[r2SCAN] Th2Co2Sn (space group Cmmm): theoretical density = 10.47 g/cm3, cohesion energy = 5.27 eV atom⁻¹, DOS(E_F) = 0.791 per eV per atom
[r2SCAN+rVV10] Ta₄Ba₅S₁₅ (space group C2/m, No. 12): theoretical density = 5.39 g/cm3, E_compound − E_competing phases = -6 meV per atom, cohesion energy = 5.54 eV atom⁻¹
[isotropic Eliashberg theory in r2SCAN] AuAgPd₂ (space group I4/mmm, No. 139): superconducting critical temperature T_c (isotropic Migdal–Eliashberg, r2SCAN) = 0.0 K
[a learned potential, on a structure that the potential relaxed and DFT didn't] Be₃NiB (space group Cmcm, No. 63): MLIP-relaxed volume (no DFT relaxation) = 7.66 A^3/atom, E_f (MLIP energy and geometry, not DFT-relaxed) = -0.062 eV atom⁻¹, ΔE_MLIP vs. competing phases (MLIP-relaxed, not DFT-relaxed) = 187 meV per atom
[r2SCAN] FeCo₂LiO₄ (space group I-42m, No. 121): theoretical density = 4.57 g/cm3, E_compound − E_competing phases = 44 meV per atom, cohesion energy = 4.90 eV atom⁻¹
[an optimally tuned hybrid with spin-orbit coupling] InTe (space group C2/m): calculated bandgap = 1.03 eV; vs experiment: InTe (I4/mcm): band gap = 0.22 eV (polycrystal, optical absorption)
[r2SCAN] KBH₄ (space group R3m, No. 160): largest squared coupling factor of the longitudinal thickness mode = 10.8 %, piezoelectric coefficient e_33 along the direction of its maximum = 0.26 C m⁻², highest e31,f of a substrate-clamped film = 0.25 C m⁻², max. harvester FoM e31,f²/ε = 1.7 GPa, d_h = 3.0 pC/N, lowest principal piezoelectric d coefficient (E ∥ polar axis) = -14.1 pC/N
[r2SCAN] RbGeBrCl₂ (space group Pna2₁, No. 33): static k value = 7.2
[r2SCAN+rVV10] LiLaSb2 (space group P4/nmm): theoretical density = 6.10 g/cm3, cohesion energy = 3.92 eV atom⁻¹, DOS(E_F) = 0.201 per eV per atom
[PBEsol] cubic Laves phase Ir₂Y: V/N = 17.5 A^3/atom; vs experiment: volume = 17.58 Å³/atom (diffraction)
[phonons alone in r2SCAN, at 300 K] CaF2-type Ga₂Pt: electron mean free path λ (300 K) = 8.0 nm
[r2SCAN with spin-orbit coupling] CsBrO₃ (space group R3m, No. 160): r2SCAN VBM valley splitting = 0.000 meV
[PBEsol, quasi-harmonic to first order] ordered Ag₃Cd₀.₅Zn₀.₅ (space group Fm-3m, No. 225): mean linear thermal expansivity at 300 K calculated with the PBEsol functional = 19.2 ppm/°C, average Grüneisen parameter at 300 K (PBEsol) = 2.59
[r2SCAN+rVV10] Cr₂SeSBr₂ (space group Pmm2, No. 25): m_h* along the heaviest direction = 8.37 m_e, splitting between the top two valence bands at the VBM = 0.38 eV, smallest vertical gap to the next band up among states near the conduction band edge = 0.00 eV, smallest energy separation to the next band among states near the valence band maximum = 0.18 eV
[HSE06] PdBrF (space group P3m1, No. 156): calculated bandgap = 2.38 eV
[r2SCAN+rVV10] AuCs₃Te₂ (space group C2/c, No. 15): E_compound − E_competing phases = 8 meV per atom